Compound  Space group  Case  Method  Remark  Result  experimental value
ordered GaSe0.5S0.5  R3m  -  r²SCAN+D3(BJ)  -  a-axis lattice constant 3.667 Å; lattice parameter c 23.63 Å; volumetric mass density 4.534 g/cm³; mean nearest-neighbour distance 2.392 Å  -
TaWMo  Fmm2  +3% uniaxial strain along [100]  PBE  -  a-axis lattice constant 3.308 Å; unit cell dimension b 4.549 Å; lattice parameter c 13.44 Å; volumetric mass density 15.14 g/cm³; mean nearest-neighbour distance 2.756 Å; distance from molybdenum to the closest atom in its first coordination shell 2.731 Å  -
beta-moly disilicide  -  +2.4% [1-100] uniaxial strain  PBEsol  -  a-axis lattice constant 4.656 Å; lattice parameter c 6.530 Å; volumetric mass density 6.265 g/cm³; mean nearest-neighbour distance 2.544 Å; distance from molybdenum to the closest atom in its first coordination shell 2.555 Å; longest Mo–neighbour distance in the first coordination sphere 2.731 Å  unstrained MoSi2 (CrSi2 type, P6222): a = 4.605, c = 6.56 Å (low-temperature phase); unstrained MoSi2 (β, CrSi2 type, P6222): density = 6.32 g/cm³
Cd3PSb  Pmm2  +0.5% biaxial strain in the (001) plane  PBEsol  -  a-axis lattice constant 4.315 Å; unit cell dimension b 4.570 Å; lattice parameter c 6.674 Å; volumetric mass density 6.183 g/cm³; mean nearest-neighbour distance 2.713 Å; distance from cadmium to the closest atom in its first coordination shell 2.649 Å  -
MnNiP  P-62m  -  PBEsol  -  a-axis lattice constant 5.781 Å; lattice parameter c 3.404 Å; volumetric mass density 7.311 g/cm³; mean nearest-neighbour distance 2.233 Å; distance from manganese to the closest atom in its first coordination shell 2.312 Å; longest Mn–neighbour distance in the first coordination sphere 2.648 Å  -
HfMoO5  Pm  +1.5% uniaxial strain along [100]  PBE  -  a-axis lattice constant 4.023 Å; unit cell dimension b 3.793 Å; lattice parameter c 6.523 Å; volumetric mass density 5.996 g/cm³; mean nearest-neighbour distance 1.887 Å; distance from oxygen to the closest atom in its first coordination shell 1.779 Å  -
HoFe2Al9  P6/mmm  -  PBE  -  a-axis lattice constant 8.301 Å; lattice parameter c 3.298 Å  -
MgZn3Se2Te2  P3m1  biaxial ε_∥ = +0.8%, (0001) plane  PBEsol  -  a-axis lattice constant 4.213 Å; lattice parameter c 27.51 Å; volumetric mass density 4.976 g/cm³; mean nearest-neighbour distance 2.533 Å; distance from tellurium to the closest atom in its first coordination shell 2.603 Å; longest Te–neighbour distance in the first coordination sphere 2.790 Å  -
molybdite (molybdic anhydride)  -  -  rev-vdW-DF2  -  a-axis lattice constant 14.14 Å; unit cell dimension b 3.703 Å; lattice parameter c 3.903 Å; volumetric mass density 4.680 g/cm³; mean nearest-neighbour distance 1.770 Å; distance from molybdenum to the closest atom in its first coordination shell 1.684 Å  a = 13.867, b = 3.695, c = 3.957 Å (orthorhombic alpha-MoO3, powder, the setting, XRD Rietveld refinement, on the paper's own axes), density = 4.7 g/cm³ (rhombic)
La3Si2  P4/mbm  biaxial ε_∥ = -1.5%, (110) plane  PBE  -  a-axis lattice constant 7.934 Å; lattice parameter c 4.374 Å; volumetric mass density 5.706 g/cm³; mean nearest-neighbour distance 2.898 Å; distance from silicon to the closest atom in its first coordination shell 2.419 Å; longest Si–neighbour distance in the first coordination sphere 2.494 Å  unstrained La3Si2 (P4/mbm): a = 7.87, c = 4.5 Å, density = 5.633 g/cm³ (X-ray)
CoAuAg2  Pmm2  ferromagnetic (001) sheets with alternating magnetization  PBEsol  -  a-axis lattice constant 2.737 Å; unit cell dimension b 4.663 Å; lattice parameter c 4.800 Å; volumetric mass density 12.79 g/cm³; mean nearest-neighbour distance 2.724 Å  -
SiGe  Cm  +1.5% uniaxial strain along [100]  LDA  -  a-axis lattice constant 14.69 Å; unit cell dimension b 3.879 Å; lattice parameter c 9.241 Å; volumetric mass density 3.966 g/cm³; mean nearest-neighbour distance 2.370 Å; distance from silicon to the closest atom in its first coordination shell 2.331 Å  -
LaH3  Fm-3m  -  PBE  -  a-axis lattice constant 5.570 Å; volumetric mass density 5.454 g/cm³; mean nearest-neighbour distance 2.412 Å; distance from lanthanum to the closest atom in its first coordination shell 2.412 Å; longest La–neighbour distance in the first coordination sphere 2.412 Å  a = 5.604 Å (face-centred cubic), density = 5.28 g/cm³ (fcc)
AlGaMgO4  R3m  -  PBEsol  -  a-axis lattice constant 3.146 Å; lattice parameter c 25.32 Å; volumetric mass density 4.246 g/cm³; mean nearest-neighbour distance 1.928 Å; distance from oxygen to the closest atom in its first coordination shell 1.816 Å; longest O–neighbour distance in the first coordination sphere 2.034 Å  -
TaHfC2  P4/mmm  pressure: 5 GPa  PBEsol  -  a-axis lattice constant 3.181 Å; lattice parameter c 4.477 Å; volumetric mass density 14.05 g/cm³; mean nearest-neighbour distance 2.239 Å; average of the 6 shortest interatomic distances from the Hf site 2.246 Å  Ta0.5Hf0.5C (alloy, rock salt, Fm-3m) at ambient pressure: density = 13.6 g/cm³ (X-ray diffraction)
GaAlO3  Cm  +1.5% [001] uniaxial strain  PBEsol  -  a-axis lattice constant 11.97 Å; unit cell dimension b 2.983 Å; lattice parameter c 5.808 Å; volumetric mass density 4.783 g/cm³; mean nearest-neighbour distance 1.831 Å; distance from gallium to the closest atom in its first coordination shell 1.823 Å  -
Ti3W3Ir2  Pmm2  biaxial ε_∥ = +1.2%, (001) plane  r2SCAN  -  a-axis lattice constant 4.995 Å; unit cell dimension b 5.101 Å; lattice parameter c 4.941 Å; volumetric mass density 14.24 g/cm³; mean nearest-neighbour distance 2.558 Å; distance from titanium to the closest atom in its first coordination shell 2.453 Å  -
zinc-blende cadmium monosulfide  F-43m  biaxial ε_∥ = -0.75%, (111) plane  PBEsol  -  a-axis lattice constant 5.817 Å; volumetric mass density 4.875 g/cm³; mean nearest-neighbour distance 2.518 Å; distance from sulfur to the closest atom in its first coordination shell 2.518 Å; longest S–neighbour distance in the first coordination sphere 2.521 Å; relative change in the (111) interplanar spacing 0.690 %  unstrained CdS (cF8, F-43m): a = 5.83 Å; unstrained CdS (cubic, F-43m): density = 4.82 g/cm³
PbZnS2  P-6m2  -  rev-vdW-DF2  -  a-axis lattice constant 3.892 Å; lattice parameter c 16.96 Å; volumetric mass density 5.024 g/cm³; mean nearest-neighbour distance 2.473 Å  -
romarchite (tin(II) oxide)  -  biaxial ε_∥ = +2%, (001) plane  r²SCAN+D3(BJ)  -  a-axis lattice constant 3.877 Å; lattice parameter c 4.703 Å; volumetric mass density 6.329 g/cm³; mean nearest-neighbour distance 2.241 Å; distance from oxygen to the closest atom in its first coordination shell 2.241 Å; longest O–neighbour distance in the first coordination sphere 2.241 Å  unstrained SnO (tetragonal PbO (B10) type, P4/nmm): a = 3.804, c = 4.826 Å; unstrained SnO (tetragonal, P4/nmm): density = 6.45 g/cm³ (298 K)
Cd2GeSiO6  R3  +0.8% [0001] uniaxial strain  r2SCAN  -  a-axis lattice constant 4.991 Å; lattice parameter c 15.13 Å; volumetric mass density 6.434 g/cm³; mean nearest-neighbour distance 1.892 Å; distance from cadmium to the closest atom in its first coordination shell 2.186 Å; longest Cd–neighbour distance in the first coordination sphere 2.191 Å  -
HgZnTe2  C2/m  -  rev-vdW-DF2  -  a-axis lattice constant 7.746 Å; unit cell dimension b 4.473 Å; lattice parameter c 14.43 Å; volumetric mass density 6.924 g/cm³; mean nearest-neighbour distance 2.772 Å; conventional unit cell angle β 90.14 °  -
Mn2PI  R-3m  -  PBEsol  not the ground state  a-axis lattice constant 3.691 Å; lattice parameter c 17.60 Å; volumetric mass density 6.424 g/cm³; mean nearest-neighbour distance 2.463 Å  -
In3AlN4  P3m1  -  PBEsol  -  a-axis lattice constant 3.419 Å; lattice parameter c 11.17 Å; volumetric mass density 6.276 g/cm³; mean nearest-neighbour distance 2.048 Å  -
ordered Cd0.25Zn0.75Te  P3m1  +1% [0001] uniaxial strain  PBE  -  a-axis lattice constant 4.411 Å; lattice parameter c 14.76 Å; volumetric mass density 5.469 g/cm³; mean nearest-neighbour distance 2.704 Å; distance from cadmium to the closest atom in its first coordination shell 2.801 Å; longest Cd–neighbour distance in the first coordination sphere 2.853 Å  -
Rb4PtPdF12  R-3m  pressure: 6 GPa  PBE  -  a-axis lattice constant 5.793 Å; lattice parameter c 28.38 Å; volumetric mass density 5.262 g/cm³; mean nearest-neighbour distance 2.157 Å; distance from fluorine to the closest atom in its first coordination shell 1.932 Å; longest F–neighbour distance in the first coordination sphere 1.962 Å  -
MgInGaSnN4  Pm  -  PBEsol  -  a-axis lattice constant 5.464 Å; unit cell dimension b 3.364 Å; lattice parameter c 5.925 Å; volumetric mass density 5.848 g/cm³; mean nearest-neighbour distance 2.020 Å; conventional unit cell angle β 90.17 °  -
Fe3Co3Ni2  Pmmm  pressure: 6 GPa  PBEsol  -  a-axis lattice constant 3.419 Å; unit cell dimension b 3.463 Å; lattice parameter c 7.015 Å; volumetric mass density 9.231 g/cm³; mean nearest-neighbour distance 2.431 Å; distance from iron to the closest atom in its first coordination shell 2.428 Å  -
Sr2TiSnO6  P4/mmm  -  LDA  -  a-axis lattice constant 3.949 Å; lattice parameter c 7.865 Å; volumetric mass density 5.928 g/cm³; mean nearest-neighbour distance 2.102 Å  -
silicon(IV) oxide  C2/c  -  PBE  -  a-axis lattice constant 8.950 Å; unit cell dimension b 5.001 Å; lattice parameter c 8.982 Å; volumetric mass density 2.142 g/cm³; mean nearest-neighbour distance 1.631 Å; conventional unit cell angle β 112.0 °  SiO2 (hexagonal): density = 2650 kg/m³ (298 K)
AgCu7O4  C2/m  +3% biaxial strain in the (001) plane  PBEsol  -  a-axis lattice constant 6.541 Å; unit cell dimension b 5.927 Å; lattice parameter c 8.282 Å; volumetric mass density 6.448 g/cm³; mean nearest-neighbour distance 1.857 Å; distance from oxygen to the closest atom in its first coordination shell 1.817 Å  -
Li4Mg2PbSn  R-3m  -  PBE  -  a-axis lattice constant 4.771 Å; lattice parameter c 23.39 Å; volumetric mass density 4.346 g/cm³; mean nearest-neighbour distance 2.896 Å; distance from lithium to the closest atom in its first coordination shell 2.881 Å; longest Li–neighbour distance in the first coordination sphere 2.966 Å  -